Computed values

compound & symmetry & case & functional & remark & result & measured \\
\hline
Pd4AuLu & F-43m & - & PBEsol & without LO-TO splitting & maximum zone-center phonon frequency (no LO-TO splitting) 324 1/cm & - \\
Cu2ErLaSi2 & P-3m1 & - & HISS & - & DOS within ~0.2 eV of E_F 0.194 states/eV per atom; spin polarization near the Fermi level 12.04 %; maximum spin magnetic moment on a single atom 3.024 Bohr magnetons & - \\
Hf2Cu2In2Se5S & Pm & uniaxially strained by -3% along [100] & HSE06 & doubtful: the step to a band edge, which was taken from another method's bands, may not hold here & calculated energy gap 0.92 eV & - \\
Mo2Hf3Se9Te & P3m1 & - & r2SCAN+rVV10 & - & V/N 23.7 Å3/atom & - \\
HfMnIr2 & Fm-3m & - & CHGNet 0.3.0 (machine-learned potential) & - & stiffness matrix element C11 127.6 GPa; stiffness matrix element C12 120.8 GPa; stiffness matrix element C44 -39.60 GPa & - \\
BeMnTe2 & I-42d & - & RS-DDH & - & net magnetic moment μ 0.00 μB/atom & - \\
PdSn3 & Cmce & +0.5% biaxial strain in the (001) plane & r2SCAN & - & V/N 23.2 Å3/atom & unstrained PdSn3 (Cmce): volume 22.60 Å³/atom (diffraction) \\
InTi5 & Cmmm & uniaxially strained by -0.75% along [010] & r2SCAN & - & calculated energy gap 0.00 eV & - \\